First-principles data

formula	space group	case	experimental value	method	remark	result
Ni2CuAl	Pmmm	(110)-oriented surface, 8.2 Å slab	-	PBEsol	-	vacuum work function 4.93 eV
SnZn2Sb2	I4cm	(100)-oriented surface, 16.6 Å slab	-	BLYP	-	vacuum work function 4.41 eV
Ni4Cu3Al	Pmm2	neutral Ni_Al center, 32-atom cell, μi = μi(pure element)	-	MACE-MPA-0 (machine-learned potential)	-	formation energy 0.83 eV
AlY	Pm-3m	-	-	SevenNet-l3i5 (machine-learned potential)	-	volume 23.4 Å³/atom
Ni3PtS4	Fmmm	-	-	r2SCAN	-	mean density of states in a window of roughly ±0.4 eV centred on EF 0.365 states/eV per atom; E_mix (ref. PtS and NiS, both P42/mmc) 6.021 meV/atom
Ba2NF	R-3m	(10-10) surface, 10.2 Å film	-	r2SCAN	-	surface energy per unit area 0.78 J/m^2
Hf3Ti2N5	I4/mmm	Pb_Hf center (site 2 of 2), site fraction 1/15	-	r2SCAN	-	unit-cell edge length a 3.154 angstrom; unit cell dimension c 22.36 angstrom; mean distance between the dopant and its 6 nearest neighbours 2.419 angstrom; ΔV_atom/V_atom 2.129 %
Fe2Al	I41/amd	(110) surface, 5.0 Å film	-	MACE-MPA-0 (machine-learned potential)	-	surface energy per unit area 2.05 J/m^2
In5Ga3Te8	I4/mmm	neutral V_In center (site 2 of 2), 32 atoms per supercell	-	vdW-DF2	-	mean density of states in a window of roughly ±0.4 eV centred on EF 0.410 states/eV per atom
Pd5Ag3	Amm2	-	-	HSE06	doubtful: it includes the strain energy of another functional's geometry	E_f -0.09 eV/atom
Rh5AuIn4	P4/mmm	neutral V_Au center, 40-atom cell, μi = μi(pure element)	-	PBEsol	-	formation energy 1.69 eV
AgNCO	P21/m	two-dimensional structure, thickness of 3 layers	-	LDA	-	calculated minimum direct band gap 3.247 eV
Li2CdSiTe4	I-42m	-	-	PBEsol	-	arithmetic mean of the Voigt and Reuss shear moduli 10.40 GPa; E_Hill 27.94 GPa; elastic modulus C11 43.33 GPa; elastic modulus C12 29.41 GPa; elastic modulus C13 22.59 GPa; elastic modulus C33 35.14 GPa
MgTaRuIr	F-43m	(110)-oriented surface, 19.8 Å slab	-	PBEsol	-	vacuum work function 4.48 eV
GaS	R-3m	Sb_S center, site fraction 1/26	GaS (3-layer polytype, R-3m): band gap 2.55 eV (film, room-temperature photoluminescence)	r2SCAN+D3(BJ)-ATM	-	calculated largest energy gap near the Fermi level 1.690 eV; calculated occupied-unoccupied gap 0.000 eV
Hf2SnS4Se2	Cm	-	-	rev-vdW-DF2	-	calculated band gap 0.54 eV
TaSnPtS6	Cm	two-dimensional structure, thickness of 2 layers	-	rVV10	-	cleavage energy Ecl 0.42 J/m^2
BaTi2Nb2O6	P4/mmm	neutral O_i center, 33-atom cell, μi = μi(pure element)	-	r2SCAN+D3(BJ)-ATM	-	formation energy -3.86 eV
YPtAg	Cmcm	(010)-oriented surface, 14.3 Å slab	-	r2SCAN	-	surface energy per unit area 1.57 J/m^2
MgZn3SSe3	P3m1	-	-	LDA	doubtful: it includes the strain energy of another functional's geometry	E_f -0.82 eV/atom
Pd9CuSn2	P4/mmm	Ga substituting for Sn, 1 in 4	-	HSE06	-	mean density of states in a window of roughly ±0.4 eV centred on EF 0.522 states/eV per atom
scheelite-type CaWO4	-	substitutional vanadium impurity at the Ca site, site fraction 1/8	-	PBEsol+DMFT	-	maximum long-time d-shell magnetic moment in the paramagnetic phase 2.942 μ_B; largest instantaneous d-electron local moment 3.005 μ_B
HfFeCo4	F-43m	-	-	HSE06	doubtful: the cells may be in different spin or electronic states, so their differences needn't come from the stated change	mean density of states in a window of roughly ±0.4 eV centred on EF 0.420 states/eV per atom; spin polarization P close to the Fermi level -17.65 %
Co3Al	Fm-3m	(110)-oriented surface, 7.9 Å slab	-	WC	-	mean density of states in a window of roughly ±0.2 eV centred on EF 1.143 states/eV per atom; spin polarization P close to the Fermi level -58.53 %; highest spin moment of any atom 1.775 μ_B